First-principles data

## Fe(SeO4)(OH) (Cc)
r2SCAN+U results
largest atomic magnetic moment: 4.02 μ_B
spontaneous magnetization: 0.00 T
energy by which FM order is favored over the best competing order: -74.1 meV per magnetic atom

## CoBr2Cl2 (P-3m1)
r2SCAN+rVV10 results
remark: the magnetic order is undecided
largest atomic magnetic moment: 2.59 μ_B
spontaneous magnetization: 0.28 T
energy by which FM order is favored over the best competing order: 0.0 meV per magnetic atom

## orthorhombic MnNiGe
DFT-r2SCAN results
largest atomic magnetic moment: 3.53 μ_B
spontaneous magnetization: 0.98 T
Fermi-level spin polarization magnitude: 3 %

## BaNiF4 (C2/c)
r2SCAN+U results
largest atomic magnetic moment: 1.73 μ_B
spontaneous magnetization: 0.00 T
energy by which FM order is favored over the best competing order: -13 meV per magnetic atom
expt.: BaNiF4 (orthorhombic, Cmc21): ordered moment 1.96 μB (for Ni, 4.2 K)

## CuCr2TeSe2Cl (P4_1)
DFT-r2SCAN results
largest atomic magnetic moment: 3.00 μ_B
spontaneous magnetization: 0.46 T
energy by which FM order is favored over the best competing order: 23 meV per magnetic atom

## Fe4Ta2O9 (C2)
r2SCAN+U results
largest atomic magnetic moment: 3.45 μ_B
spontaneous magnetization: 0.00 T
energy by which FM order is favored over the best competing order: -12 meV per magnetic atom

## AlCrO2 (P2/c)
DFT-PBE results
largest atomic magnetic moment: 2.68 μ_B
spontaneous magnetization: 0.00 T
Fermi-level spin polarization magnitude: 0.0 %
energy by which FM order is favored over the best competing order: -351 meV per magnetic atom

## MnPtAl (P6_3/mmc)
DFT-PBE results
largest atomic magnetic moment: 3.46 μ_B
spontaneous magnetization: 0.00 T
Fermi-level spin polarization magnitude: 0.0 %
energy by which FM order is favored over the best competing order: -45 meV per magnetic atom

## TlPdNb2O8 (P-1)
DFT-r2SCAN results
largest atomic magnetic moment: 0.55 μ_B
spontaneous magnetization: 0.00 T
energy by which FM order is favored over the best competing order: -3 meV per magnetic atom

## orthorhombic MnP
DFT-r2SCAN results
largest atomic magnetic moment: 2.25 μ_B
spontaneous magnetization: 0.00 T
Fermi-level spin polarization magnitude: 0.0 %
energy by which FM order is favored over the best competing order: -26.2 meV per magnetic atom
expt.: ordered moment 1.29 μB (for Mn), saturation moment per atom 0.645 μB (MnP type, in a saturating field, ferromagnetic state; metamagnetic below 50 K)

## BaSrTc2O6 (P4/mmm)
DFT-HSE06 results
largest atomic magnetic moment: 1.60 μ_B
energy by which FM order is favored over the best competing order: -389 meV per magnetic atom

## CaScMoO4 (Pnma)
r2SCAN+U results
largest atomic magnetic moment: 1.69 μ_B
energy by which FM order is favored over the best competing order: -100 meV per magnetic atom

## CsFeBr4 (Pnma)
r2SCAN+U+rVV10 results
largest atomic magnetic moment: 3.89 μ_B
spontaneous magnetization: 0.00 T
energy by which FM order is favored over the best competing order: -11 meV per magnetic atom

## FrFeF3 (Ama2)
r2SCAN+U results
largest atomic magnetic moment: 3.45 μ_B
spontaneous magnetization: 0.00 T
energy by which FM order is favored over the best competing order: -11 meV per magnetic atom

## V2Si2O7 (C2/m)
DFT-r2SCAN results
largest atomic magnetic moment: 1.54 μ_B
spontaneous magnetization: 0.00 T
energy by which FM order is favored over the best competing order: -3 meV per magnetic atom

## TlPdCl3 (Cmcm)
r2SCAN+rVV10 results
largest atomic magnetic moment: 1.09 μ_B
spontaneous magnetization: 0.00 T
energy by which FM order is favored over the best competing order: -137 meV per magnetic atom

## K4CuHgO4 (Imma)
r2SCAN+rVV10 results
remark: the magnetic order is undecided
largest atomic magnetic moment: 0.51 μ_B
spontaneous magnetization: 0.04 T
Fermi-level spin polarization magnitude: 25 %
energy by which FM order is favored over the best competing order: 0.1 meV per magnetic atom

## Mn2FeCl6 (Pbcn)
r2SCAN+U+rVV10 results
largest atomic magnetic moment: 4.47 μ_B
spontaneous magnetization: 0.00 T
energy by which FM order is favored over the best competing order: -34 meV per magnetic atom

## Ba2MoO4 (I4/mmm)
r2SCAN+U results
largest atomic magnetic moment: 1.04 μ_B
spontaneous magnetization: 0.00 T
energy by which FM order is favored over the best competing order: -87 meV per magnetic atom

## CoMnO4 (C2/c)
r2SCAN+U results
largest atomic magnetic moment: 2.64 μ_B
spontaneous magnetization: 0.00 T
energy by which FM order is favored over the best competing order: -5 meV per magnetic atom

## KFe3SiO7 (P3)
DFT-r2SCAN results
largest atomic magnetic moment: 3.84 μ_B
spontaneous magnetization: 0.39 T
energy by which FM order is favored over the best competing order: -299 meV per magnetic atom

## Ba2BiUO6 (R-3)
DFT-r2SCAN results
largest atomic magnetic moment: 0.90 μ_B
spontaneous magnetization: 0.00 T
energy by which FM order is favored over the best competing order: -2 meV per magnetic atom

## Co2NiGe2 (P-6m2)
DFT-r2SCAN results
largest atomic magnetic moment: 1.53 μ_B
spontaneous magnetization: 0.00 T
Fermi-level spin polarization magnitude: 0.0 %
energy by which FM order is favored over the best competing order: -71 meV per magnetic atom

## Ba3Fe4CrO12 (R3)
r2SCAN+U results
largest atomic magnetic moment: 3.70 μ_B
spontaneous magnetization: 0.00 T
energy by which FM order is favored over the best competing order: -318 meV per magnetic atom

## InTaS3I (Cmc21)
r2SCAN+rVV10 results
remark: the magnetic order is undecided
largest atomic magnetic moment: 0.32 μ_B
spontaneous magnetization: 0.05 T
Fermi-level spin polarization magnitude: 57 %

## ludwigite-type Ni2AlO2(BO3)
r2SCAN+U results
largest atomic magnetic moment: 1.69 μ_B
spontaneous magnetization: 0.00 T
energy by which FM order is favored over the best competing order: -6 meV per magnetic atom

## SrMnTc2O6 (Pmc21)
r2SCAN+U results
largest atomic magnetic moment: 4.26 μ_B
spontaneous magnetization: 0.00 T

## Cu2ZnO3 (I-4m2)
DFT-r2SCAN results
largest atomic magnetic moment: 0.61 μ_B
spontaneous magnetization: 0.00 T
energy by which FM order is favored over the best competing order: -26 meV per magnetic atom

## Rb2CrO3 (C2/c)
DFT-HSE06 results
largest atomic magnetic moment: 1.57 μ_B
spontaneous magnetization: 0.23 T
energy by which FM order is favored over the best competing order: 0.0 meV per magnetic atom

## TlCoBr3 (R-3c)
r2SCAN+rVV10 results
largest atomic magnetic moment: 2.50 μ_B
spontaneous magnetization: 0.00 T
energy by which FM order is favored over the best competing order: -131 meV per magnetic atom

## GdCr2Ge2 (I4/mmm)
DFT-r2SCAN results
largest atomic magnetic moment: 7.10 μ_B
spontaneous magnetization: 0.90 T
Fermi-level spin polarization magnitude: 24 %
energy by which FM order is favored over the best competing order: -206.4 meV per magnetic atom

## Co3Os2Si (P6_3/mmc)
DFT-r2SCAN results
largest atomic magnetic moment: 1.51 μ_B
spontaneous magnetization: 0.00 T
Fermi-level spin polarization magnitude: 0.0 %
energy by which FM order is favored over the best competing order: -44 meV per magnetic atom